With PBEsol, we obtain for LaYAl2O6 (I-42m) (+1.6% uniaxial strain along [100]) a cell volume per atom of 10.5 A^3/atom.
With SevenNet-l3i5 (machine-learned potential), we obtain for B2 RuNb a cell volume per atom of 16.2 A^3/atom. Experiment gives it a volume of 16.14 Å³/atom (diffraction).
With rigid-ion Morse (force field), we obtain for rutile germania (-3% [001] uniaxial strain) a cell volume per atom of 9.3 A^3/atom. As measured, unstrained GeO2 (P42/mnm) has a volume of 9.26 Å³/atom (diffraction).
Calculations on Ni2AuIn3 (No. 66) (under 5 GPa pressure) with PBE yield a cell volume per atom of 18.8 A^3/atom.
Calculations on Y2Sc2InN5 (No. 160) with SevenNet-l3i5 (machine-learned potential) yield a cell volume per atom of 13.1 A^3/atom.
Calculations on zinc oxide (No. 216) with PBE yield a cell volume per atom of 12.3 A^3/atom. As measured, ZnO (P63mc) has a volume of 11.80 Å³/atom (diffraction).
With WC, we obtain for Li2CuBi (No. 225) (under 8 GPa pressure) a cell volume per atom of 14.7 A^3/atom.
Calculations on Na2RbS3 (No. 38) with PBE yield a cell volume per atom of 27.7 A^3/atom.